Compound; Space group; Case; Method; Remark; Result; measured
pyrite-type TiO₂; -; -; PBEsol+U; -; "orientationally averaged electronic relative permittivity ε_r,∞ 8.152; isotropically averaged refractive index n(λ → ∞) 2.855; linear birefringence (e-ray index minus o-ray index) 0.000"; "TiO2 (anatase, I41/amd): refractive index 2.49; TiO2 (rutile, P42/mnm): electronic permittivity 7, size of the birefringence 0.287 (mean value)"
LiMgAs; F-43m; -; RPA@r²SCAN; -; formation energy -0.89 eV atom⁻¹; -
ordered Mg₀.₇₅Zn₀.₂₅Te; Cm; -; MACE-MPA-0+D3(BJ) (machine-learned potential); -; max. Γ phonon freq. (computed cell) 270.0 cm⁻¹; -
Hf₂Al; I4/mcm; -; DFT (r2SCAN); -; density of states N(E) averaged over approximately E_F ± 0.2 eV 0.927 states/eV per atom; -
ordered Mg₀.₂₅Cd₀.₇₅Te; Pmm2; under +2.4% shear between [001] and [010]; mBJ; -; calculated VBM–CBM gap 2.02 eV; -
CaZrPbO₅; P-1; ε_[100] = +2.4%, uniaxial; DD-RSH-CAM+SOC; -; calculated VBM–CBM gap 4.03 eV; -
Ba₂CdTeO₆; R-3; +3.6% equibiaxial strain in (0001); DFT (PBEsol); without LO-TO splitting; maximum zone-center phonon frequency (no LO-TO splitting) 642 cm⁻¹; unstrained Ba2CdTeO6 (Fm-3m): highest zone-centre phonon 745 cm⁻¹ (powder, Raman)
Mg₃Te₂S; Cc; at a pressure of 1.5 GPa; hybrid DFT (HSE06); -; calculated minimum direct energy gap 3.311 eV; -